Calculated properties

r2SCAN meta-GGA predicts that In3Al2Sb3As2 [R3m] has a ρ_calc of 5.037 g/cm^3, a mean nearest-neighbor separation of 2.639 angstrom, a lattice parameter along the a axis of 4.395 angstrom, a c of 54.02 angstrom and a mean distance between the antimony site and the 4 closest atoms of 2.745 angstrom.

r2SCAN meta-GGA gives Gd2S3-type yttrium(III) oxide a cell volume per atom of 12.8 Å³ per atom. As measured, Y2O3 (Ia-3) has a volume of 14.87 Å³/atom (diffraction).

r2SCAN meta-GGA predicts that LiCdInSe3 [Cm] (+1.2% biaxial strain in the (001) plane) has an ε(0) of 9.2.

HISS predicts that SrMg2H6 [P-31m] (-1.5% (11-20) biaxial strain) has a lowest optical phonon frequency at Γ (imaginary shown as negative) of 107.6 cm-1.